DFT results

| compound | space group | system | functional | remark | static εr | experimental value |
|---|---|---|---|---|---|---|
| cubic CsAlO₂ | Fd3̄m | - | DFT-PBEsol | - | 14.7 | - |
| rock-salt CsF | Fm-3m | - | DFT-PBEsol | - | 9.4 | static permittivity 8.08 (293 K) |
| calcite-type ScBO₃ | - | - | DFT-PBEsol | - | 14.4 | - |
| orthorhombic ordered Hf₀.₅Zr₀.₅O₂ | Pmmn | - | DFT-PBEsol | doubtful | 59.9 | Hf0.5Zr0.5O2 (alloy, mixed orthorhombic/tetragonal): static permittivity 61 (298 K, 10 nm ALD film, oxygen-deficient (0.1 s ozone dose), 1 kHz, zero bias, small-signal capacitance) |
| tetragonal ordered AlSb₀.₅As₀.₅ | P4̄m2 | - | DFT-PBE | doubtful | 12.9 | - |
| In2Al3P5 | Imm2 | +1% biaxial strain in the (100) plane | DFT-PBEsol | doubtful | 11.9 | - |
| AlNO4 | I-4 | - | DFT-PBE | - | 5.2 | - |
| rhombohedral CuSbOS | R3m | - | DFT-PBE | - | 22.3 | - |
| α-quartz SiO2 | P3121 | +2% uniaxial strain along [0001] | DFT-PBEsol | - | 4.6 | unstrained SiO2 (quartz, P3121): static permittivity 4.58 (single crystal, thickness direction of transducer element) |
| layered hexagonal AlN | - | - | DFT-PBEsol | doubtful | 19.2 | AlN (wurtzite, P63mc): static permittivity 8.5 (approximate) |
| montroydite (HgO) | Pnma | +0.75% shear strain between [001] and [100] | PBE+D3(BJ) | - | 11.7 | unstrained HgO (yellow, Pnma): static permittivity 9.4 (298 K, at 100 kHz) |
| hieratite (K₂SiF₆) | - | +3% uniaxial strain parallel to [111] | DFT-PBEsol | - | 6.5 | - |
| rhombohedral Ba₂PCl | R3̄m | +1.5% uniaxial strain parallel to [11̄00] | DFT (LDA) | doubtful | 17.6 | - |
| Li2WO4 | Fd-3m | +1.2% biaxial strain in the (001) plane | DFT-PBEsol | - | 10.7 | unstrained Li2WO4 (R-3): static permittivity 5.5 (ceramic, microwave frequency, sintered at 640 C) |
| trigonal ordered Hg₀.₂₅Zn₀.₇₅S | P3m1 | - | DFT-PBE | doubtful | 11.8 | - |
| anatase TiO₂ | I4₁/amd | under +4.5% shear between [100] and [001] | DFT-PBEsol | doubtful: differences from other cells or methods may come from unequal k-meshes, smearings or other settings | 48.2 | unstrained TiO2 (anatase, I41/amd): static permittivity 30 |
| monoclinic ordered Sn₀.₅Ge₀.₅O₂ | P2₁/c | - | DFT-PBE | doubtful | 16.1 | - |
| w-BN | P63mc | +1% biaxial strain in the (0001) plane | DFT-PBE | - | 6.9 | unstrained BN (cubic): static permittivity 7.1 (polycrystal, 298 K, hot-pressed compact of crystallites, infrared reflectivity oscillator analysis) |
| rhombohedral ordered Ge₀.₅Si₂.₅N₄ | R3̄m | ε_biax = -1% in the (0001) plane | DFT-PBEsol | - | 12.9 | - |
| orthorhombic ordered Mg₀.₅Zn₀.₅Te | Pmc2₁ | - | DFT-PBE | - | 9.7 | - |
| 4H-SiC | - | under uniaxial strain of +2.4% in the [11̄00] direction, other dimensions fixed | DFT-PBEsol | - | 10.8 | unstrained SiC (4H, P63mc): static permittivity 10.2 |
| CsCl-type CsI | - | ε_biax = -3.6% in the (110) plane | DFT-PBEsol | - | 7.2 | unstrained CsI (Pm-3m): static permittivity 6.59 |
| cubic AlAs | F4̄3m | fixed AlP cell | DFT-r2SCAN | - | 9.5 | unstrained AlAs (zincblende, F-43m): static permittivity 10.1 (300 K) |
| ZrGeO4 | I-4m2 | - | DFT-PBEsol | - | 13.2 | - |